Computed values

| compound | space group | theory | remark | result | measured |
|---|---|---|---|---|---|
| orthorhombic SmMnO3 | - | r2SCAN+U | 4f moments left out | largest atomic moment 3.35 μB; magnetisation 0.79 T; lead of parallel spins over the best other order 5 meV per magnetic atom | - |
| Sr8Ca7CrO16 | Cm | r2SCAN0 | the magnetic order is undecided | largest atomic moment 3.31 μB; magnetisation 0.10 T; lead of parallel spins over the best other order -1 meV per magnetic atom | - |
| MgNiSi2O6 | P21/c | r2SCAN+U | - | largest atomic moment 1.72 μB; magnetisation 0.00 T; lead of parallel spins over the best other order -1 meV per magnetic atom | - |
| Tc5CoIr2 | Amm2 | r²SCAN | - | largest atomic moment 1.18 μB; magnetisation 0.00 T; size of the spin polarisation at Fermi level 0.00 %; lead of parallel spins over the best other order -29 meV per magnetic atom | - |
| Mn4Rh6O19 | P-1 | r²SCAN | the magnetic order is undecided | largest atomic moment 2.45 μB; magnetisation 0.32 T; size of the spin polarisation at Fermi level 97 %; lead of parallel spins over the best other order 1 meV per magnetic atom | - |
| Co2WAl | Fm-3m | r²SCAN | - | largest atomic moment 1.37 μB; magnetisation 0.68 T; size of the spin polarisation at Fermi level 88 %; lead of parallel spins over the best other order 101 meV per magnetic atom | - |
| MoIrSi | Pnma | r²SCAN | - | largest atomic moment 0.61 μB; magnetisation 0.00 T; size of the spin polarisation at Fermi level 0.00 %; lead of parallel spins over the best other order -10 meV per magnetic atom | - |
| CaFe15InSi15O48 | P1 | r2SCAN+U | the magnetic order is undecided | largest atomic moment 3.93 μB; magnetisation 0.00 T | - |
| Ba10Ca4MnMo5O30 | I4/m | r2SCAN+U | - | largest atomic moment 4.25 μB; magnetisation 0.00 T; lead of parallel spins over the best other order -2 meV per magnetic atom | - |
| Lu7ThV8O24 | Pm | r²SCAN | the magnetic order is undecided | largest atomic moment 1.62 μB; magnetisation 0.02 T; size of the spin polarisation at Fermi level 17 %; lead of parallel spins over the best other order -5 meV per magnetic atom | - |
| MnIn31As31S | R3m | r2SCAN+rVV10 | - | largest atomic moment 4.18 μB; magnetisation 0.00 T; lead of parallel spins over the best other order -2 meV per magnetic atom | - |
| Mn2Cr5SbO12 | P-3m1 | r2SCAN+U | - | largest atomic moment 4.02 μB; magnetisation 0.27 T; lead of parallel spins over the best other order -25 meV per magnetic atom | - |
| Ti2BeAl | P4/mmm | r²SCAN | - | largest atomic moment 0.66 μB; magnetisation 0.35 T; size of the spin polarisation at Fermi level 13 %; lead of parallel spins over the best other order 5 meV per magnetic atom | - |
| CrMoO3 | R-3 | r2SCAN+U | - | largest atomic moment 2.42 μB; magnetisation 0.00 T; lead of parallel spins over the best other order -171 meV per magnetic atom | - |
| Bi2Mg5NiO9 | Aem2 | r2SCAN+U | - | largest atomic moment 1.65 μB; magnetisation 0.00 T; lead of parallel spins over the best other order -78 meV per magnetic atom | - |
| Fe2MnSi | P42/mmc | r²SCAN | - | largest atomic moment 2.53 μB; magnetisation 1.80 T; size of the spin polarisation at Fermi level 12 %; lead of parallel spins over the best other order 57 meV per magnetic atom | Fe2MnSi (L21, Fm-3m): saturation moment per atom = 0.44 μB (spontaneous magnetisation at 4.2 or 5 K) |
| Sr7Ru2O12 | Pbam | r²SCAN | - | largest atomic moment 1.58 μB; magnetisation 0.00 T; lead of parallel spins over the best other order -21.7 meV per magnetic atom | - |
| Fe2Ga5N7 | Imm2 | r²SCAN | - | largest atomic moment 3.47 μB; magnetisation 0.00 T; lead of parallel spins over the best other order -296 meV per magnetic atom | - |
| SrFe7Sc15InS32 | Cm | r²SCAN | - | largest atomic moment 3.37 μB; magnetisation 0.04 T; lead of parallel spins over the best other order -10 meV per magnetic atom | - |
| Tl2Ir2O7 | Imma | r²SCAN | the magnetic order is undecided | largest atomic moment 0.52 μB; magnetisation 0.16 T; size of the spin polarisation at Fermi level 48 %; lead of parallel spins over the best other order 2 meV per magnetic atom | - |
| NiCd7Si8As12P4 | P1 | B3LYP | - | largest atomic moment 1.35 μB; magnetisation 0.00 T | - |
| BaIrSi | P4/nmm | r²SCAN | the magnetic order is undecided | largest atomic moment 0.05 μB; magnetisation 0.05 T; size of the spin polarisation at Fermi level 51 % | - |
| MnReO5 | P-1 | r²SCAN | - | largest atomic moment 3.12 μB; magnetisation 0.00 T; lead of parallel spins over the best other order -29 meV per magnetic atom | - |
| FeAl | P4/mmm | r²SCAN | - | largest atomic moment 2.26 μB; magnetisation 0.00 T; size of the spin polarisation at Fermi level 0.00 %; lead of parallel spins over the best other order -176 meV per magnetic atom | FeAl (Pm-3m): ordered moment = 0 μB (for Fe) |